Simulation summary

hexagonal Sb4Si3 (#176) was studied in PET-OMAD-S (machine-learned potential), where its lowest zone-centre optic mode frequency (negative when imaginary) equals -32.44 1/cm.

Within PET-OMAD-S (machine-learned potential), Ga3AlP3Sb (Pmm2) (on the lattice of Ga3AlAs3Sb) is found to have an isotropic shear modulus μ (Hill approximation) of 34.99 GPa and a VRH Young's modulus of 83.77 GPa.

tetragonal CuHg2Ru (#123) was studied in BLYP, where its magnetization M equals 0.24 μB per atom.

monoclinic InN2Sc (#12) ((001) plane strained biaxially by -1.5%) was studied in GGA-PBEsol, where its lowest zone-centre optic mode frequency (negative when imaginary) equals 133.7 1/cm.

Within LDA, monoclinic Mo2TaW (#10) (remark: doubtful: it includes the strain energy of another functional's geometry) is found to have a formation enthalpy of -0.06 eV atom⁻¹.

tetragonal CTe2Ti2 (#139) was studied in LDA, where its formation enthalpy equals -0.47 eV atom⁻¹.

A two-dimensional structure of MgO2Sn was studied in LDA (remark: doubtful: it relaxed to a cell whose proportions differ from the given one's by over 8%), where its electron affinity (EA) equals 3.14 eV.

trigonal In2NP (#156) was studied in GGA-PBE, where its formation enthalpy equals 0.10 eV atom⁻¹.

monoclinic NiPS3 (#12) ((001) biaxial strain, ε_∥ = +1.5%, ε_⊥ = 0) was studied in rVV10, where its magnetization M equals 0.00 μB per atom.

Within GGA-PBEsol, a sheet of Sn2CO2 (+6% biaxial strain in its plane) is found to have an average in-plane stress σ_2D (+ tensile, − compressive) of 5.008 N/m.

rhombohedral AlGaN5Sc3 (#160) was studied in GGA-PBE, where its second-order elastic constant C13 equals 88.32 GPa, its second-order elastic constant C33 equals 440.3 GPa, its second-order elastic constant C44 equals 101.9 GPa, its VRH Poisson's ratio equals 0.258, its isotropic aggregate V_P equals 8.792 km s⁻¹ and its transverse elastic wave velocity in the polycrystal equals 5.023 km s⁻¹.

When Ba2O6ScTa (Fm-3m) is measured, the band gap is 4.66 eV (powder, diffuse reflectance). orthorhombic Ba2O6ScTa (#25) was studied in HSE, where its calculated E_g equals 2.45 eV.

Within rVV10, Li3AlGa2S3Se3 (Cm) (remark: doubtful) is found to have a hole effective mass (harmonic mean over directions) of 0.353 m_e.

hexagonal CaClF (#194) ((11-20) biaxial strain, ε_∥ = +2%, ε_⊥ = 0) was studied in PBE+D3(BJ), where its strain energy per atom equals 4.948 meV atom⁻¹ and its half-trace of the in-plane stress tensor (compression negative) equals 2.048 GPa.

Within r²SCAN, tetragonal AlAsMn2Sc (#107) (constrained to the GdMn2AlAs lattice) is found to have a density of states within about 0.2 eV of the Fermi energy of 0.713 states/eV per atom, a spin polarization ratio near the Fermi energy of -12.49 % and a largest atomic spin magnetic moment of 3.013 μB.

NaLiNb2O6 (R3) was studied in SCAN, where its hole effective mass (harmonic mean over directions) equals 2.739 m_e.